Calculated properties

Compound & Symmetry & Case & Theory & Remark & Result & measured \\
\hline
cubic InSn₃O & Pm3̄m & +1% equibiaxial strain in (001) & DFT (LDA) & - & DOS near E_F (about ±0.2 eV) 0.392 states/eV per atom; E_strained − E_unstrained 1.575 meV/atom; average of the two in-plane principal stresses (tension taken as positive) 1.249 GPa & - \\
monoclinic Ag₂PbO₂ (silver plumbite) & C2/c & under biaxial strain of +2.4% in the (010) plane, other dimensions fixed & DFT (r2SCAN) & - & static dielectric constant κ 12.7 & - \\
hexagonal Cd₅La & P6/mmm & - & r2SCAN+D3(BJ) & - & average volume per atom 23.7 Å³/atom & - \\
trigonal BiLiH₆ & P312 & - & PET-MAD-S 1.6 (machine-learned potential) & - & minimum optical phonon frequency ω_min at the Γ point (imaginary modes negative) 198.2 cm⁻¹ & - \\
OI-hafnia & - & - & hybrid DFT (HSE06) & - & calculated lowest direct band-gap energy E_dir 6.147 eV & HfO2 (phase not stated): smallest direct gap = 5.9 eV \\
cubic In₂Lu₆O & Fm3̄m & - & PET-OMAD-S (machine-learned potential) & - & average volume per atom 22.4 Å³/atom & - \\
orthorhombic Pt₄CrV & Pmmm & [010] axis strained by +3%, remaining dimensions unchanged & hybrid DFT (HSE06) & - & calculated band gap 0.00 eV & - \\
rock-salt zinc selenide & - & - & r2SCAN+D3(BJ) & - & average volume per atom 18.4 Å³/atom & ZnSe (F-43m): volume = 22.55 Å³/atom (diffraction) \\
hexagonal Mn₂CSb & P6₃/mmc & - & DFT (r2SCAN) & - & minimum optical phonon frequency ω_min at the Γ point (imaginary modes negative) 31.59 cm⁻¹ & - \\
hexagonal TiAs₂ (titanium diarsenide) & P6₄22 & - & DFT (r2SCAN) & - & average volume per atom 16.5 Å³/atom & - \\
hexagonal MoN (molybdenum mononitride) & P6₃/mmc & under uniaxial strain of -0.5% in the [0001] direction & PBEsol+DMFT & - & largest persistent d-electron local moment in the paramagnet 0.078 Bohr magnetons; largest equal-time local magnetic moment of any d shell 1.667 Bohr magnetons; quasiparticle mass enhancement 1/Z 1.112 & - \\
rhombohedral BiTlAu₂Cl₆ & R3̄ & - & DFT (LDA) & doubtful & hole eff. mass (directional harmonic avg.) 1.771 mₑ & - \\